How well do first-principles methods describe HoBi2O4Br (P4/mmm)?

### Volume
| source | value | notes |
|---|---|---|
| r2SCAN meta-GGA | 17.28 Å³/atom | calculated |
| GGA-PBE | 17.83 Å³/atom | calculated |
| r2SCAN+rVV10 | 17.02 Å³/atom | calculated |
| measured | 17.10 Å³/atom | diffraction |